NbP₅O₁₅ in C2 by r2SCAN meta-GGA (remark: without LO-TO splitting) -> highest-frequency Γ mode without LO–TO splitting 1361 cm⁻¹
Pb₂GeTeSe₂ in P3m1 by r2SCAN+rVV10 (remark: without LO-TO splitting) -> highest-frequency Γ mode without LO–TO splitting 166 cm⁻¹
SiO₂ in I4/m by r2SCAN+rVV10 (remark: without LO-TO splitting) -> highest-frequency Γ mode without LO–TO splitting 1247 cm⁻¹; vs expt.: SiO2 (rutile (stishovite), P42/mnm): highest zone-centre phonon = 967 cm⁻¹ (Raman scattering)
anti-Ruddlesden-Popper Ca4Sb2O in I4/mmm by r2SCAN+rVV10 (remark: without LO-TO splitting) -> highest-frequency Γ mode without LO–TO splitting 353 cm⁻¹
CaAg2S2 in P-3m1 by r2SCAN meta-GGA (remark: without LO-TO splitting) -> highest-frequency Γ mode without LO–TO splitting 260 cm⁻¹
scandium gallium fluoride (Sc₂GaF₉) in P-3m1 by r2SCAN meta-GGA (remark: without LO-TO splitting) -> highest-frequency Γ mode without LO–TO splitting 678 cm⁻¹
silver lead chloride (AgPbCl₃) in R3c by r2SCAN+rVV10 (remark: without LO-TO splitting) -> highest-frequency Γ mode without LO–TO splitting 224 cm⁻¹
gold scandium selenide (AuScSe₂) in R-3m by r2SCAN+rVV10 (remark: without LO-TO splitting) -> highest-frequency Γ mode without LO–TO splitting 298 cm⁻¹
ScP3O8F2 in P1 by r2SCAN meta-GGA (remark: without LO-TO splitting) -> highest-frequency Γ mode without LO–TO splitting 1243 cm⁻¹
KI2Cl in P2/m by r2SCAN+rVV10 (remark: without LO-TO splitting) -> highest-frequency Γ mode without LO–TO splitting 188 cm⁻¹
SrIBr in Pnma by r2SCAN+rVV10 (remark: without LO-TO splitting) -> highest-frequency Γ mode without LO–TO splitting 139 cm⁻¹
rhodium arsenide (RhAs₂) in P2₁/c by r2SCAN meta-GGA (remark: without LO-TO splitting) -> highest-frequency Γ mode without LO–TO splitting 296 cm⁻¹
Ba₂NCl in R-3m by r2SCAN+rVV10 (remark: without LO-TO splitting) -> highest-frequency Γ mode without LO–TO splitting 369 cm⁻¹
cubic double perovskite Ba₂ScTaO₆ by r2SCAN meta-GGA (remark: without LO-TO splitting) -> highest-frequency Γ mode without LO–TO splitting 812 cm⁻¹
KBH4 in R3m by r2SCAN meta-GGA (remark: without LO-TO splitting) -> highest-frequency Γ mode without LO–TO splitting 2411 cm⁻¹; vs expt.: KBH4 (rock salt type, face-centred cubic, Fm-3m): highest zone-centre phonon = 2305 cm⁻¹ (powder, Raman spectroscopy)
K-Pt compound K₄Pt₃ in R-3m by r2SCAN+rVV10 (remark: without LO-TO splitting) -> highest-frequency Γ mode without LO–TO splitting 205 cm⁻¹
sodium platinum sulfide (Na₂PtS₂) in C2/m by r2SCAN+rVV10 (remark: without LO-TO splitting) -> highest-frequency Γ mode without LO–TO splitting 366 cm⁻¹
barium calcium bromide (Ba₂CaBr₆) in Immm by r2SCAN meta-GGA (remark: without LO-TO splitting) -> highest-frequency Γ mode without LO–TO splitting 132 cm⁻¹
monoclinic Ga₂S₃ in Cc by r2SCAN meta-GGA (remark: without LO-TO splitting) -> highest-frequency Γ mode without LO–TO splitting 405 cm⁻¹; vs expt.: highest zone-centre phonon = 411 cm⁻¹ (powder, infrared spectroscopy)
KSnAs in R3m by HSE06+D3 (remark: without LO-TO splitting) -> highest-frequency Γ mode without LO–TO splitting 230 cm⁻¹
orthorhombic perovskite LaGaO₃ by HSE06 hybrid DFT (remark: without LO-TO splitting) -> highest-frequency Γ mode without LO–TO splitting 709 cm⁻¹
sodium strontium tin selenide (Na₂SrSnSe₄) in Fmm2 by r2SCAN+rVV10 (remark: without LO-TO splitting) -> highest-frequency Γ mode without LO–TO splitting 241 cm⁻¹
RbBiNb2O7 in Pmc21 by HSE06 hybrid DFT (remark: without LO-TO splitting) -> highest-frequency Γ mode without LO–TO splitting 976 cm⁻¹
TeS in P3221 by r2SCAN+D4 (remark: without LO-TO splitting) -> highest-frequency Γ mode without LO–TO splitting 303 cm⁻¹